Task: estimate the r2SCAN+D3(BJ) result for the cadmium tin oxide CdSnO3 (Pnma).
Answer: calculated band-gap energy 1.50 eV
In the lab, it shows an optical gap of 3.0 eV (at an unstated temperature).

Task: estimate the PBEsol result for a sheet of GaSe (on the lattice of GaS) (remark: without LO-TO splitting).
Answer: highest-frequency Γ mode without LO–TO splitting 330 cm^-1

Task: estimate the HSE06@PBE result for cubic BaZrO3 (-0.8% biaxial strain in the (110) plane).
Answer: calculated band-gap energy 4.94 eV
Experiment gives unstrained BaZrO3 (cubic perovskite, Pm-3m) a band gap of 5.3 eV.

Task: estimate the HSE06 result for SnSiO4 (Cmmm) (+1.5% biaxial strain in the (001) plane, other dimensions held).
Answer: calculated band-gap energy 3.31 eV